When In2SbBi (space group P-4m2) is calculated with r2SCAN+D4, the theoretical HOMO-LUMO gap is 0.000 eV. When a (10-10) slab of CdCN2 (space group R-3m) (6.1 Å slab) is calculated with r2SCAN+D3(BJ), the conduction band minimum below the vacuum level is 4.59 eV. When Pt substituting for Ir in IrNi3 (space group P4/mmm) (1 in 8) is calculated with r2SCAN+rVV10, the energy of substitution is -0.26 eV. We ran r2SCAN+D3(BJ) on a sheet of NpOI (space group P4/nmm) (1 layer) (remark: doubtful) and found that its WF is 3.83 eV. We ran r2SCAN-L on a substitutional B impurity at the Zn site in zinc-blende ZnS (space group F4̄3m, #216) (substituted fraction x = 1/27) (remark: doubtful: it includes the strain energy of another functional's geometry) and found that its energy of substitution is 3.69 eV. We ran SOGGA on a (110) slab of SrNiIn4 (space group Cmcm) (12.9 Å slab) and found that its WF is 3.43 eV. When ZrNbCo4 (space group F-43m) is calculated with DFT (r2SCAN) (remark: doubtful), the magnetic moment per atom is 0.84 μB per atom. We ran DFT (r2SCAN) on a (010) slab of DyNbO4 (space group C2/c) (5.5 Å slab) and found that its conduction band minimum below the vacuum level is 5.46 eV. When neutral Rh_Zn in Sc2Rh5ZnB2 (space group P4/mbm) (40 atoms per supercell, pure elements as reference) is calculated with DFT (PBEsol), the ΔEf is 1.96 eV. When a sheet of ZrSe2 (space group P63mc) (2 layers) is calculated with HSE06+D3, the theoretical band gap is 1.14 eV. In experiments on ZrSe2 (P-3m1), the band gap is 1.1 eV (film, doped, 1 layer, 300 K, ARPES). When a (11-20) slab of Fe2Co2Ni (space group R3m) (3.7 Å slab) is calculated with AM05 (remark: doubtful: it includes the strain energy of another functional's geometry), the surface energy is 3.11 J/m². We ran DFT (PBEsol) on the (100) surface of MnRh5Cu2 (space group I4/mmm) (5.6 Å film) and found that its mean nearest-neighbor separation is 2.562 angstrom, its extent of the slab's atomic coordinates along the surface normal is 3.738 angstrom and its shortest interatomic distance is 2.550 angstrom.